DFT results

compound	space group	theory	remark	result	expt.
tetragonal zircon BiVO$_{4}$	-	r2SCAN	-	cohesion energy 5.15 eV/atom	-
Heusler Co2TiSn	Fm-3m	BEEF-vdW	-	volume 14 Å³/atom	volume 13.96 Å³/atom (diffraction)
niobium selenide (NbSe$_{3}$)	#11	OFR2	-	polycrystalline shear modulus G 22.4 GPa; effective isotropic Young modulus Y 56.1 GPa; ν (polycrystalline) 0.252; c$_{11}$ 40.1 GPa; c$_{12}$ 13.9 GPa; c$_{13}$ 21.9 GPa	Young's modulus 250 GPa (298 K, along chain axis, vibrating reed)
half-Heusler MnPtSn	#216	rVV10	-	enthalpy of formation -0.2 eV/atom	-
tin fluoride (SnF$_{4}$)	#139	vdW-DF2	-	lattice parameter along the a axis 4.192 Å; cell parameter along the c axis 8.077 Å	a = 4.048, c = 7.93 Å (SnF4 type)
cubic NiO	-	optB88-vdW	-	enthalpy of formation -0.8 eV/atom	formation enthalpy -58.4 kcal/mol, or -1.27 eV/atom (NaCl type, 298 K)
Ta2AlC MAX phase	P63/mmc	r2SCANh	-	volume 14 Å³/atom	-
ilmenite-type CoTiO$_{3}$	-	HSE06+D3	D3 may have made this false; of the electrons alone, at long wavelengths	n 2.27; birefringence 0.170	-
stibnite Sb$_{2}$S$_{3}$	#62	HSE06+D3	-	polycrystalline shear modulus G 22.8 GPa; effective isotropic Young modulus Y 56.5 GPa; ν (polycrystalline) 0.240; c$_{11}$ 48.9 GPa; c$_{12}$ 18.5 GPa; c$_{13}$ 14.8 GPa	-
Ag$_{5}$IO$_{6}$	#167	rVV10	-	volume 14 Å³/atom	volume 13.63 Å³/atom (diffraction)
barium gallium tin selenide (Ba$_{4}$Ga$_{4}$SnSe$_{12}$)	#114	PBE0	-	lattice parameter along the a axis 13.800 Å; cell parameter along the c axis 6.528 Å	a = 13.607, c = 6.51 Å (tetragonal)
B2 PdAl	-	B3LYP	-	enthalpy of formation -1.0 eV/atom	PdAl (phase not stated): formation enthalpy -39 kcal/mol (298 K)